Simulation summary

At the r²SCAN+rVV10 level, Mg2Zn3SeS4 in #119 shows a lattice thermal conductivity along the most conductive direction at room temperature (BTE, r2SCAN) of 15.51 W/m-K.

Experiment gives ZnS0.2Se0.8 (P63mc) a band gap of 2.84 eV (nanostructure, UV-vis absorption edge). At the hybrid DFT (HSE06) level, Zn5Se4S in #82 shows a calculated band-gap energy of 2.6 eV.